WZ indium phosphide, uniaxial strain ε = -1% along [0001] by r2SCAN+D4 -> atomic volume 25.4 Å³ per atom [measured: unstrained InP (F-43m): volume = 25.41 Å³/atom (diffraction)]
Hf4C3N [R-3m], +1% biaxial strain in the (0001) plane by GGA-PBE -> atomic volume 12.5 Å³ per atom
monoclinic InAu7O4 [C2/m, #12] by GGA-PBEsol -> atomic volume 18.0 Å³ per atom
Ba3HfZr2O9 [Cmmm] by GGA-PBE -> atomic volume 15.0 Å³ per atom